Computed values

TiTa2MoO6 in R3 / DFT (PBEsol) / DOS within ~0.2 eV of EF: 0.446 states/eV per atom / near-EF spin polarization: 12.45 % / largest single-site spin moment (m_max): 0.744 Bohr magnetons
Fe3Ge in Fm-3m, uniaxially strained by +1.5% along [111] / DFT (PBEsol) / DOS within ~0.2 eV of EF: 0.766 states/eV per atom / Fermi velocity averaged over the Fermi surface: 2.732 10⁵ m/s / near-EF spin polarization: -22.19 % / largest single-site spin moment (m_max): 2.530 Bohr magnetons / MAE per atom (> 0 for easy axis): -0.001 meV/atom / uniaxial magnetocrystalline anisotropy constant Ku (positive for easy axis): -0.008 MJ/m³; vs observed: unstrained Fe3Ge (Pm-3m): ordered moment 2.2 μB (for Fe, by magnetisation measurements)